Calculated properties

DFT-HSE06 run on La2NbO5 in I4/m finished: lattice constant a = 8.964 Å, lattice constant c = 6.177 Å
DFT-HSE06 run on brownmillerite Ca2Al2O5 finished: lattice constant a = 14.36 Å, lattice constant b = 5.409 Å, lattice constant c = 5.230 Å; vs measured: a = 14.469 Å (powder, Rietveld refinement, on the paper's own axes)
DFT-r2SCAN run on NaTlS3 in Cm, As substituting for S (As_S) (next to 2 S), substituted fraction x = 1/18 finished: lattice constant a = 8.674 Å, lattice constant b = 7.102 Å, lattice constant c = 4.559 Å, mean distance from the doped site to its 2 nearest neighbours = 2.219 Å, change in volume per atom = 1.204 %
DFT-r2SCAN run on Sr3CaO4 in Pm-3m, S substituting for O (next to 6 Sr), 1 in 16 finished: lattice constant a = 5.152 Å, mean distance from the doped site to its 6 nearest neighbours = 2.735 Å, change in volume per atom = 4.202 %
r²SCAN+D3(BJ) run on AlBr4 in P-1, Cl substituting for Br (Cl_Br) (site 2 of 4), 2.5% Cl doping finished: lattice constant a = 6.750 Å, lattice constant b = 7.116 Å, lattice constant c = 7.370 Å, mean distance from the doped site to its nearest neighbour = 2.102 Å, change in volume per atom = -0.412 %
DFT-r2SCAN run on BaNi3P2 in C2/m finished: lattice constant a = 14.40 Å, lattice constant b = 3.744 Å, lattice constant c = 7.940 Å, density = 6.306 g/cm³, mean distance to the nearest neighbour = 2.367 Å, β of the conventional cell = 112.5 °
DFT-r2SCAN run on Li2SnF6 in P42/mnm finished: lattice constant a = 4.682 Å, lattice constant c = 9.102 Å
DFT-r2SCAN run on W in Pm-3n, substitutional Na atom (Na_W) (14-fold site), substituted fraction x = 1/32 finished: lattice constant a = 5.057 Å, mean distance from the doped site to its 14 nearest neighbours = 2.944 Å, change in volume per atom = 0.141 %
DFT-r2SCAN run on TaVMoRu in P4mm, Re substituting for Mo (Re_Mo), substituted fraction x = 1/8 finished: lattice constant a = 3.107 Å, lattice constant c = 6.223 Å, mean distance from the doped site to its 14 nearest neighbours = 2.862 Å, change in volume per atom = -0.221 %
DFT-PBEsol run on Bi2O2Te in I4/mmm, Li substituting for Bi (Li_Bi), substituted fraction x = 1/10 finished: lattice constant a = 3.904 Å, lattice constant c = 13.16 Å, mean distance from the doped site to its 4 nearest neighbours = 2.064 Å, change in volume per atom = 0.945 %
r²SCAN+D3(BJ) run on Ga8Te2Se5S in P1, As substituting for Te (site 2 of 2), 1 in 4 finished: lattice constant a = 3.796 Å, lattice constant b = 6.580 Å, lattice constant c = 16.45 Å, mean distance from the doped site to its 3 nearest neighbours = 2.400 Å, change in volume per atom = -2.555 %
DFT-r2SCAN run on perovskite SrFeO3 finished: lattice constant a = 3.828 Å; vs measured: a = 3.85 Å (perovskite)
DFT-r2SCAN run on Ga4NP2Sb in Pmm2, Te substituting for Sb, 1 in 4 finished: lattice constant a = 3.806 Å, lattice constant b = 3.836 Å, lattice constant c = 10.76 Å, mean distance from the doped site to its 4 nearest neighbours = 2.648 Å, change in volume per atom = 0.603 %
DFT-r2SCAN run on Fe3Ni7 in C2/m finished: lattice constant a = 12.76 Å, lattice constant b = 3.534 Å, lattice constant c = 4.964 Å, density = 8.781 g/cm³, mean distance to the nearest neighbour = 2.463 Å, β of the conventional cell = 102.1 °
DFT-r2SCAN run on Ti2VMo5N4 in Pmm2 finished: lattice constant a = 4.191 Å, lattice constant b = 4.236 Å, lattice constant c = 7.954 Å
DFT-HSE06 run on Zr2TiGeO8 in P2, Si substituting for Ge (Si_Ge), substituted fraction x = 1/4 finished: lattice constant a = 5.409 Å, lattice constant b = 5.437 Å, lattice constant c = 5.690 Å, mean distance from the doped site to its 6 nearest neighbours = 1.819 Å, change in volume per atom = -1.136 %
DFT-r2SCAN run on MoSn3S4Te4 in Cm finished: lattice constant a = 13.38 Å, lattice constant b = 8.099 Å, lattice constant c = 7.841 Å
DFT-r2SCAN run on MoPd12Sn3 in P4/mmm, Pb substituting for Sn (Pb_Sn) (site 1 of 2), substituted fraction x = 1/6 finished: lattice constant a = 3.984 Å, lattice constant c = 15.98 Å, mean distance from the doped site to its 12 nearest neighbours = 2.857 Å, change in volume per atom = 0.667 %
DFT-r2SCAN run on Al4AsSb3 in I-42m, Sn substituting for Al (site 1 of 2), 1 in 16 finished: lattice constant a = 6.095 Å, lattice constant c = 24.25 Å, mean distance from the doped site to its 4 nearest neighbours = 2.828 Å, change in volume per atom = 1.686 %
DFT-HSE06 run on thortveitite-type Ca2As2O7, Se substituting for O (Se_O) (site 1 of 3), substituted fraction x = 1/21 finished: lattice constant a = 7.154 Å, lattice constant b = 9.119 Å, lattice constant c = 5.057 Å, change in volume per atom = 1.739 %
DFT-HSE06 run on BiB2O4F in P32, Zn substituting for B (next to 1 F and 3 O), 1 in 6 finished: lattice constant a = 6.840 Å, lattice constant c = 6.734 Å, mean distance from the doped site to its 4 nearest neighbours = 1.929 Å, change in volume per atom = 6.635 %
DFT-r2SCAN run on W2Si10C11N in P1 finished: lattice constant a = 6.242 Å, lattice constant b = 6.276 Å, lattice constant c = 6.977 Å
DFT-r2SCAN run on Ga4As3Bi in P-43m, Se substituting for As (Se_As), substituted fraction x = 1/12 finished: lattice constant a = 5.866 Å, mean distance from the doped site to its 4 nearest neighbours = 2.613 Å, change in volume per atom = 1.310 %
DFT-r2SCAN run on chalcopyrite CdSnAs2 in I-42d, Rh substituting for Sn (Rh_Sn), substituted fraction x = 1/8 finished: lattice constant a = 6.130 Å, lattice constant c = 11.86 Å, mean distance from the doped site to its 4 nearest neighbours = 2.366 Å, change in volume per atom = -1.957 %
DFT-HSE06 run on Cs2GeAs2 in Ibam, S substituting for As (S_As), substituted fraction x = 1/12 finished: lattice constant a = 7.696 Å, lattice constant b = 14.64 Å, lattice constant c = 6.711 Å, mean distance from the doped site to its 2 nearest neighbours = 2.784 Å, change in volume per atom = 0.208 %
DFT-r2SCAN run on SrAg2 in C2/c finished: lattice constant a = 9.091 Å, lattice constant b = 8.254 Å, lattice constant c = 4.821 Å, density = 6.569 g/cm³, mean distance to the nearest neighbour = 2.975 Å, mean distance from Sr to its 16 nearest neighbours = 3.574 Å
DFT-r2SCAN run on rock-salt ZrN in Fm-3m, Ru substituting for Zr (Ru_Zr), 6.25% Ru doping finished: lattice constant a = 4.570 Å, mean distance from the doped site to its 6 nearest neighbours = 2.268 Å, change in volume per atom = -1.054 %
DFT-PBEsol run on YSi3 in I4/mmm finished: lattice constant a = 7.149 Å, lattice constant c = 10.72 Å
DFT-HSE06 run on RbCl3 in P-1, Se substituting for Cl (Se_Cl) (site 2 of 3), substituted fraction x = 1/18 finished: lattice constant a = 6.267 Å, lattice constant b = 7.250 Å, lattice constant c = 8.764 Å, mean distance from the doped site to its 2 nearest neighbours = 2.385 Å, change in volume per atom = 2.264 %
DFT-PBEsol run on CaAuZn3, (100)-oriented slab, thickness t ≈ 8 Å finished: lattice constant a = 4.089 Å, lattice constant b = 11.27 Å, mean distance to the nearest neighbour = 2.617 Å, height between the outermost atoms = 6.208 Å
r²SCAN+D3(BJ) run on Sn2S3Te in P3m1 finished: lattice constant a = 3.755 Å, lattice constant c = 12.38 Å
DFT-r2SCAN run on AuNiSb in F-43m finished: lattice constant a = 6.032 Å, density = 11.42 g/cm³, mean distance to the nearest neighbour = 2.612 Å, shortest distance between two atoms = 2.612 Å